Simulation summary

- Ag-Zr compound AgZr2 in Fd-3m: PBE mass density 7.436 g/cm^3, ⟨dNN⟩ 2.874 angstrom, lattice parameter along the a axis 12.75 angstrom, minimum pair distance r_min around Ag sites 2.783 angstrom
- CuAu-ordered Ga2AsSb in P-4m2: PBEsol (remark: doubtful) mass density 5.417 g/cm^3
- ZrGeSiO6 in P2: PBE mass density 2.856 g/cm^3, ⟨dNN⟩ 1.708 angstrom, lattice parameter along the a axis 5.357 angstrom, lattice parameter b 6.167 angstrom, unit cell dimension c 5.690 angstrom, β (conventional cell) 117.1 °
- scandium gallium aluminum antimonide (Sc2GaAl2Sb5) in Cc: PBEsol mass density 4.382 g/cm^3, ⟨dNN⟩ 2.692 angstrom, lattice parameter along the a axis 7.580 angstrom, lattice parameter b 23.00 angstrom, unit cell dimension c 7.580 angstrom, β (conventional cell) 109.4 °
- lanthanum yttrium vanadium oxide (LaYV2O6) in P4/mmm: PBE (remark: not the ground state) mass density 6.136 g/cm^3, ⟨dNN⟩ 2.079 angstrom, lattice parameter along the a axis 3.873 angstrom, unit cell dimension c 7.681 angstrom, average of the 12 shortest interatomic distances from the Y site 2.698 angstrom
- In4SbAs3 in P-43m: PBE (remark: doubtful) mass density 5.389 g/cm^3
- CrTeO6 in Pmn21: rev-vdW-DF2 mass density 5.023 g/cm^3, ⟨dNN⟩ 1.788 angstrom, lattice parameter along the a axis 3.751 angstrom, lattice parameter b 12.71 angstrom, unit cell dimension c 3.821 angstrom, average of the 5 shortest interatomic distances from the Cr site 1.835 angstrom
- Al6N5P in P3m1: PBEsol mass density 3.097 g/cm^3, ⟨dNN⟩ 1.933 angstrom, lattice parameter along the a axis 3.203 angstrom, unit cell dimension c 15.86 angstrom, mean first-shell distance ⟨R⟩ for the Al site 1.923 angstrom
- La2BiF2Cl in P4mm: PBE mass density 6.675 g/cm^3, ⟨dNN⟩ 2.767 angstrom, lattice parameter along the a axis 4.415 angstrom, unit cell dimension c 7.152 angstrom, average of the 5 shortest interatomic distances from the Bi site 3.257 angstrom
- copper nickel oxide (CuNi3O4) in Fmmm: rev-vdW-DF2 mass density 6.881 g/cm^3, ⟨dNN⟩ 2.007 angstrom, lattice parameter along the a axis 5.792 angstrom, lattice parameter b 5.794 angstrom, unit cell dimension c 8.733 angstrom, average of the 4 shortest interatomic distances from the Ni site 2.039 angstrom
- osmium nickel silicide (OsNi2Si) in Fm-3m: PBEsol mass density 11.92 g/cm^3, ⟨dNN⟩ 2.477 angstrom, lattice parameter along the a axis 5.719 angstrom, average of the 8 shortest interatomic distances from the Os site 2.477 angstrom
- Sn-Co compound Sn2Co in I4/mcm: PBEsol mass density 9.249 g/cm^3, ⟨dNN⟩ 2.702 angstrom, lattice parameter along the a axis 6.274 angstrom, unit cell dimension c 5.407 angstrom, average of the 15 shortest interatomic distances from the Sn site 3.121 angstrom; vs measured: a = 6.364, c = 5.452 Å (single crystal, 300 K, synchrotron single-crystal X-ray diffraction)
- SrSi2-type BaSi2: PBE mass density 4.170 g/cm^3, ⟨dNN⟩ 2.772 angstrom, lattice parameter along the a axis 6.755 angstrom, average of the 8 shortest interatomic distances from the Ba site 3.406 angstrom; vs measured: a = 6.715 Å; BaSi2 (orthorhombic BaSi2 type, Pnma): density 3.68 g/cm³
- lead titanium zirconium oxide (PbTi2ZrO6) in R32: PBE mass density 6.709 g/cm^3, ⟨dNN⟩ 2.049 angstrom, lattice parameter along the a axis 5.618 angstrom, unit cell dimension c 13.31 angstrom, average of the 3 shortest interatomic distances from the Zr site 2.053 angstrom
- CdIn in P-6m2: PBE mass density 7.341 g/cm^3, ⟨dNN⟩ 3.267 angstrom, lattice parameter along the a axis 3.267 angstrom, unit cell dimension c 5.562 angstrom, minimum pair distance r_min around In sites 3.267 angstrom
- Au-Ni-In compound Au2NiIn in Pmmm: PBEsol mass density 14.69 g/cm^3, ⟨dNN⟩ 2.828 angstrom, lattice parameter along the a axis 3.988 angstrom, average of the 12 shortest interatomic distances from the Ni site 2.831 angstrom
- lanthanum sodium tantalum oxide (LaNaTa2O7) in I-4m2: PBEsol mass density 6.551 g/cm^3, ⟨dNN⟩ 2.033 angstrom, lattice parameter along the a axis 3.885 angstrom, average of the 4 shortest interatomic distances from the Na site 2.339 angstrom
- hexagonal close-packed Nb: PBEsol mass density 8.592 g/cm^3, ⟨dNN⟩ 2.831 angstrom, lattice parameter along the a axis 2.831 angstrom, unit cell dimension c 5.174 angstrom, average of the 12 shortest interatomic distances from the Nb site 2.946 angstrom; vs measured: Nb (Im-3m): density 8.58 g/cm³ (298 K, from structural data)
- calcium lead titanium oxide (CaPbTi2O6) in Imm2: PBEsol mass density 6.267 g/cm^3, ⟨dNN⟩ 2.025 angstrom, lattice parameter along the a axis 5.479 angstrom, lattice parameter b 7.704 angstrom, unit cell dimension c 5.511 angstrom, average of the 12 shortest interatomic distances from the Pb site 2.752 angstrom
- ZrPt3S4Se4 in P2/m: rVV10 mass density 7.156 g/cm^3, ⟨dNN⟩ 2.526 angstrom, lattice parameter along the a axis 6.257 angstrom, lattice parameter b 3.708 angstrom, unit cell dimension c 11.21 angstrom, β (conventional cell) 91.33 °
- zirconium bromide (ZrBr) in R-3m: PBE+D3(BJ) mass density 5.789 g/cm^3, ⟨dNN⟩ 2.762 angstrom, lattice parameter along the a axis 3.488 angstrom, unit cell dimension c 27.95 angstrom, average of the 3 shortest interatomic distances from the Br site 2.762 angstrom; vs measured: a = 3.506, c = 28.068 Å (powder, X-ray diffraction)
- cubic Laves phase Au2Na, -0.75% uniaxial deformation along [110]: PBE mass density 11.11 g/cm^3, ⟨dNN⟩ 2.955 angstrom, d_min(Na–first shell) 3.274 angstrom, longest Na–neighbour distance in the first coordination sphere 3.442 angstrom, mean lateral strain ε_lat 0.234 %
- calcium cadmium sulfide (CaCd2S3) in Cmmm: PBEsol mass density 4.237 g/cm^3, ⟨dNN⟩ 2.580 angstrom, lattice parameter along the a axis 5.146 angstrom, lattice parameter b 14.56 angstrom, unit cell dimension c 3.777 angstrom, average of the 8 shortest interatomic distances from the Ca site 3.070 angstrom
- BaSrHfZrO6 in F-43m: PBE mass density 6.694 g/cm^3, ⟨dNN⟩ 2.260 angstrom, lattice parameter along the a axis 8.369 angstrom, average of the 6 shortest interatomic distances from the Zr site 2.102 angstrom
- strontium titanium tin oxide (Sr2TiSnO6) in P4/mmm: PBEsol mass density 5.752 g/cm^3, ⟨dNN⟩ 2.123 angstrom, lattice parameter along the a axis 3.989 angstrom, unit cell dimension c 7.943 angstrom, average of the 12 shortest interatomic distances from the Sr site 2.817 angstrom
- Li2Hg2Sn2Sb3As in Fmm2: PBE mass density 6.182 g/cm^3, ⟨dNN⟩ 2.781 angstrom, lattice parameter along the a axis 9.119 angstrom, lattice parameter b 10.47 angstrom, unit cell dimension c 12.30 angstrom, average of the 6 shortest interatomic distances from the Hg site 2.959 angstrom
- Ag-Cu-Pt-Sn compound AgCuPtSn in F-43m: PBEsol mass density 12.59 g/cm^3, ⟨dNN⟩ 2.749 angstrom, lattice parameter along the a axis 6.350 angstrom, average of the 8 shortest interatomic distances from the Pt site 2.749 angstrom
- AsP2 in P21/m: PBE+D3(BJ) mass density 4.347 g/cm^3, ⟨dNN⟩ 2.331 angstrom, lattice parameter along the a axis 3.951 angstrom, lattice parameter b 3.471 angstrom, unit cell dimension c 7.843 angstrom, β (conventional cell) 103.6 °
- cadmium copper oxide (CdCuO2) in P4/mmm: PBEsol mass density 7.562 g/cm^3, ⟨dNN⟩ 2.053 angstrom, lattice parameter along the a axis 3.831 angstrom, unit cell dimension c 3.112 angstrom, average of the 8 shortest interatomic distances from the Cd site 2.468 angstrom
- La2NiSi6 in Amm2: PBEsol mass density 4.903 g/cm^3, ⟨dNN⟩ 2.495 angstrom, lattice parameter along the a axis 3.994 angstrom, lattice parameter b 3.910 angstrom, unit cell dimension c 21.90 angstrom, average of the 5 shortest interatomic distances from the Ni site 2.319 angstrom
- Hg2Cd2O3Te in P4/mmm: PBEsol mass density 9.211 g/cm^3, ⟨dNN⟩ 2.261 angstrom, lattice parameter along the a axis 3.833 angstrom, average of the 6 shortest interatomic distances from the Te site 2.752 angstrom
- C15 NbCr2 in Fd-3m, (001)-plane biaxial strain: -1.2%: PBEsol mass density 8.150 g/cm^3, ⟨dNN⟩ 2.540 angstrom, d_min(Nb–first shell) 2.820 angstrom, longest Nb–neighbour distance in the first coordination sphere 2.965 angstrom, (001) out-of-plane strain 1.481 %; vs measured: unstrained NbCr2 (C15, Fd-3m): density 7.7 g/cm³ (298 K)